First-principles data

β-HgS, under uniaxial strain of -1% in the [001] direction
functional: PET-MAD-S 1.6+D3(BJ) (machine-learned potential)
remark: without LO-TO splitting
maximum zone-center phonon frequency (no LO-TO splitting): 160 cm⁻¹
experimental value: HgS (F-43m): highest zone-centre phonon 177 cm⁻¹ (film, optical spectra)

CuAu-type InGaAs2
functional: LDA
calculated band gap: 0.0 eV
experimental value: Ga0.5In0.5As (alloy, F-43m): band gap 0.72 eV (polycrystal, 300 K, direct, n = 5e16 to 2.5e18 cm-3, photoconductivity)

C3 Ge2 Ti1 (No. 186)
functional: WC
remark: doubtful: it includes the strain energy of another functional's geometry
formation energy: 0.3 eV/atom

Cd2Zn3O5 (Cm), -1.2% uniaxial strain along [100]
functional: HSE06
volume per atom: 13 Å3/atom